Simulation summary

crystal & symmetry & case & method & cell volume per atom [Å³ per atom] & experimental value \\
\hline
orthorhombic sodium zinc fluoride & Cmcm, #63 & under an applied pressure of 16 GPa & MACE-MPA-0 (machine-learned potential) & 10.1 & NaZnF3 (Pnma) at ambient pressure: volume = 11.72 Å³/atom (293 K, diffraction) \\